Simulation summary

With HSE06, we obtain for tetragonal La4Mg6CaBa (I4/mmm) a mean atomic volume of 33.3 Å^3/atom. With r2SCAN+D4+SOC, we obtain for monoclinic Ca2SrBa3S6 (Cm) a mean atomic volume of 28.4 Å^3/atom. With optB86b-vdW, we obtain for stannite SnCdAg2Se4 a mean atomic volume of 28.1 Å^3/atom. Calculations on hexagonal PdLaSi (P-6m2) with r2SCAN yield a mean atomic volume of 22.5 Å^3/atom. With PBEsol, we obtain for tetragonal InZrSc2 (P4/mmm) a mean atomic volume of 22.3 Å^3/atom. With TM, we obtain for AlB2-type YB2 a mean atomic volume of 11.9 Å^3/atom. Measurements on it find a volume of 12.12 Å³/atom (diffraction). With HSE06, we obtain for orthorhombic Mo9W2Nb (Immm) a mean atomic volume of 15.6 Å^3/atom. Calculations on rhombohedral InCu2 (R3m) with BEEF-vdW yield a mean atomic volume of 16.8 Å^3/atom. With Stillinger-Weber (force field), we obtain for monoclinic ordered HgS0.75Te0.25 (Cm) a mean atomic volume of 27.0 Å^3/atom. Calculations on triclinic Al4Te3SeAt4 (P1) (under 1 GPa) with LDA yield a mean atomic volume of 32.6 Å^3/atom. With optB86b-vdW, we obtain for hexagonal BN (P-6m2) a mean atomic volume of 8.8 Å^3/atom. Measurements on BN (F-43m) find a volume of 5.91 Å³/atom (diffraction). With r2SCAN, we obtain for orthorhombic AlTa7 (Cmmm) a mean atomic volume of 17.7 Å^3/atom. Calculations on cubic ZnRuLi2C6N6 (Fm-3m) with HSE06 yield a mean atomic volume of 18.5 Å^3/atom. With mBEEF, we obtain for tetragonal SnCdK2S4 (I-4) (under 0.5 GPa) a mean atomic volume of 29.1 Å^3/atom. With r2SCAN+D3(BJ), we obtain for trigonal GeScSbSe (P3m1) a mean atomic volume of 30.0 Å^3/atom. Calculations on orthorhombic InPt2Zn (Pmm2) with AM05 yield a mean atomic volume of 15.8 Å^3/atom. Calculations on Ti4N3 (Cmmm) (-2.25% uniaxial strain along [010]) with GFN1-xTB (tight binding) yield a mean atomic volume of 10.4 Å^3/atom. Calculations on InS (C2/m) with SevenNet-0+D3(BJ) (machine-learned potential) yield a mean atomic volume of 26.3 Å^3/atom. Experiment gives InS (Pnnm) a volume of 23.29 Å³/atom (diffraction). Calculations on Pb2SSe (I41/amd) with LDA yield a mean atomic volume of 26.7 Å^3/atom. Calculations on SnPb4SeTe4 (C2/m) with GFN1-xTB (tight binding) yield a mean atomic volume of 28.1 Å^3/atom. Calculations on BaMgAg2In2 (P-3m1) with r2SCAN yield a mean atomic volume of 26.6 Å^3/atom. Calculations on tetragonal AlB2N3 (I-4m2) with MACE-MPA-0 (machine-learned potential) yield a mean atomic volume of 7.4 Å^3/atom. Calculations on hexagonal Mg3BN3 ((10-10) biaxial strain, ε = +1.6%) with PET-OMat-S (machine-learned potential) yield a mean atomic volume of 12.9 Å^3/atom. Measurements on unstrained Mg3BN3 (P63/mmc) find a volume of 12.46 Å³/atom (diffraction). With r2SCAN+SOC, we obtain for InAl4SbAs4 (Imm2) a mean atomic volume of 25.2 Å^3/atom. Calculations on monoclinic VSeBr (P2_1/m) (under 4 GPa) with r2SCAN+D3(BJ) yield a mean atomic volume of 20.9 Å^3/atom. With PBEsol, we obtain for YPd2Ge2 (I4/mmm) (-0.5% uniaxial strain along [100]) a mean atomic volume of 17.8 Å^3/atom. With rVV10, we obtain for monoclinic SrGe2P2 (C2/m) a mean atomic volume of 23.4 Å^3/atom. Calculations on MgCdTeS (Pm) with PET-MAD-S 1.6 (machine-learned potential) yield a mean atomic volume of 29.4 Å^3/atom. With PET-OMAD-S (machine-learned potential), we obtain for BaAgP (P-6m2) a mean atomic volume of 25.3 Å^3/atom. In the lab, BaAgP (P63/mmc) shows a volume of 25.76 Å³/atom (diffraction). Calculations on MoSi2-type Au2Al (I4/mmm) (+1% biaxial strain in the (110) plane) with EAM (force field) yield a mean atomic volume of 17.6 Å^3/atom. With HSE06, we obtain for cubic Cs3SeO4H (P-43m) a mean atomic volume of 25.8 Å^3/atom. Calculations on trigonal HgO (P3_221) (+2.4% strain applied along the [0001] axis) with r2SCAN+D4 yield a mean atomic volume of 16.5 Å^3/atom. Experiment gives unstrained HgO (Imm2) a volume of 16.13 Å³/atom (diffraction).